First-principles data

According to revTPSS, pyrite-type OsS2 [Pa-3] has a lattice constant a of 5.628 Å. Measurements on it find a = 5.62 Å (erlichmanite, approximate value).
According to optB88-vdW, UB4 [P4/mbm, No. 127] has a lattice constant a of 7.034 Å and a lattice constant c of 3.965 Å. Experimentally, UB4 (P4/mbm) has a = 7.077, c = 3.983 Å (D1_e (ThB4 type)).
According to PBE+U, scheelite-type MoBaO4 [I41/a, No. 88] has a lattice constant a of 5.666 Å and a lattice constant c of 12.909 Å. Measurements on it find a = 5.62, c = 12.82 Å (scheelite, X-ray diffraction).
According to B3LYP, MgCs2Ge3Se8 [P212121, No. 19] (remark: it relaxed far from the starting structure) has a lattice constant a of 7.936 Å, a lattice constant b of 14.551 Å and a lattice constant c of 18.377 Å. Experiment gives MgCs2Ge3Se8 (P212121) a = 7.663, b = 12.724, c = 17.772 Å (293 K, diffraction, on the paper's own axes).
At the PBE level, Ni2NbAl [Fm-3m] shows a lattice constant a of 5.996 Å. Experimentally, Ni2NbAl (Fm-3m) has a = 5.97 Å.
At the B3LYP level, hexagonal GaInO3 shows a lattice constant a of 3.344 Å and a lattice constant c of 12.173 Å. As measured, it has a = 3.31, c = 12.039 Å (diffraction).
According to vdW-DF-cx, V2Ba2Te2O11 [P21/m, No. 11] has a lattice constant a of 7.441 Å, a lattice constant b of 7.655 Å, a lattice constant c of 9.529 Å and a cell angle β of 93.60 degrees.
At the PBE+D3 level, Pt3Ho [Pm-3m, No. 221] shows a lattice constant a of 4.059 Å. In experiments on Pt3Ho (Pm-3m), a = 4.064 Å (diffraction).
At the PBEsol level, Cd2SrSb2 [P-3m1, No. 164] shows a lattice constant a of 4.701 Å and a lattice constant c of 7.734 Å. Measurements on it find a = 4.709, c = 7.822 Å (diffraction).
According to PBE, SrO2 [I4/mmm, No. 139] has a lattice constant a of 3.566 Å and a lattice constant c of 6.815 Å. Experimentally, SrO2 (I4/mmm) has a = 3.57, c = 6.63 Å (tetragonal, X-ray diffraction).
At the HSEsol level, InF3 [R-3c, No. 167] shows a lattice constant a of 5.520 Å and a lattice constant c of 14.280 Å. In the lab, it shows a = 5.41, c = 14.377 Å (diffraction).
At the BLYP level, La5Si3 [I4/mcm, No. 140] shows a lattice constant a of 8.151 Å and a lattice constant c of 14.381 Å. Measurements on it find a = 7.95, c = 14.04 Å (Cr5B3 type).
According to PBE, cubic vacancy-ordered double perovskite Rb2TeI6 has a lattice constant a of 11.932 Å.
According to HSE06+D3, cubic perovskite ZrBaO3 has a lattice constant a of 4.160 Å. Experimentally, it has a = 4.185 Å (cubic).
At the vdW-DF-cx level, In2Ba2Se5 [Pbca, No. 61] shows a lattice constant a of 12.200 Å, a lattice constant b of 13.579 Å and a lattice constant c of 13.074 Å. In experiments on it, a = 12.225, b = 13.657, c = 13.182 Å (diffraction, on the paper's own axes).
At the optB86b-vdW level, GaNb4S8 [F-43m] shows a lattice constant a of 9.987 Å. Measurements on it find a = 9.987 Å (50 K, diffraction).
At the r²SCAN level, L12 PtFe3 shows a lattice constant a of 3.749 Å. As measured, PtFe3 (Pm-3m) has a = 3.76 Å (cP4).
At the SCAN level, InI [Cmcm, No. 63] shows a lattice constant a of 4.858 Å, a lattice constant b of 12.923 Å and a lattice constant c of 4.835 Å. Measurements on it find a = 4.763, b = 12.781, c = 4.909 Å (diffraction, on the paper's own axes).
At the vdW-DF3-opt2 level, Sn2Ga2S5 [Pna21, No. 33] shows a lattice constant a of 12.417 Å, a lattice constant b of 6.228 Å and a lattice constant c of 10.900 Å. In experiments on it, a = 12.41, b = 6.22, c = 10.88 Å (diffraction, on the paper's own axes).
At the HSE06 level, GaAs shows a lattice constant a of 5.683 Å. Measurements on it find a = 5.65 Å (300 K).
According to PBE, Na2SiO3 [Cmc21] has a lattice constant a of 10.632 Å, a lattice constant b of 6.159 Å and a lattice constant c of 4.878 Å. In the lab, it shows a = 10.43, b = 6.02, c = 4.81 Å (diffraction, on the paper's own axes).
According to r²SCAN, portlandite (CaO2H2) has a lattice constant a of 3.582 Å and a lattice constant c of 4.829 Å. When it is measured, a = 3.59, c = 4.92 Å (CdI2 type).
At the AM05 level, Ti2AlN [P63/mmc] shows a lattice constant a of 2.959 Å and a lattice constant c of 13.548 Å. As measured, it has a = 2.999, c = 13.65 Å.
According to vdW-DF-cx, NaCl-type LiI has a lattice constant a of 5.942 Å. Experiment gives it a = 6 Å (rock salt, X-ray diffraction).
According to vdW-DF2, trogtalite (CoSe2) has a lattice constant a of 6.140 Å. In experiments on it, a = 5.86 Å (cP12).
According to vdW-DF3-opt2, ZnHoCsTe3 [Cmcm, No. 63] has a lattice constant a of 4.358 Å, a lattice constant b of 16.659 Å and a lattice constant c of 11.541 Å. As measured, ZnHoCsTe3 (Cmcm) has a = 4.376, b = 16.721, c = 11.582 Å (153 K, diffraction, on the paper's own axes).
According to PBE0, KH [Fm-3m, No. 225] has a lattice constant a of 5.673 Å. In the lab, it shows a = 5.7 Å (B1).
According to r²SCAN, Li2CdGeS4 [Pmn21] has a lattice constant a of 7.780 Å, a lattice constant b of 6.847 Å and a lattice constant c of 6.404 Å. In experiments on it, a = 7.737, b = 6.85, c = 6.369 Å (296 K, diffraction, on the paper's own axes).
At the revPBE level, antifluorite Be2C shows a lattice constant a of 4.353 Å. As measured, Be2C (Fm-3m) has a = 4.33 Å (CaF2 type).
According to r2SCAN-L, Ni3P [I-4] has a lattice constant a of 8.939 Å and a lattice constant c of 4.368 Å. In experiments on it, a = 8.956 Å (Ni3P type, XRD).
At the r2SCAN+D3 level, NaCl-type TbN shows a lattice constant a of 4.910 Å. Experimentally, TbN (Fm-3m) has a = 4.93 Å (powder).
At the r2SCAN0 level, EuWO4 [I41/a] shows a lattice constant a of 5.410 Å and a lattice constant c of 11.862 Å. In experiments on it, a = 5.411, c = 11.936 Å (scheelite type).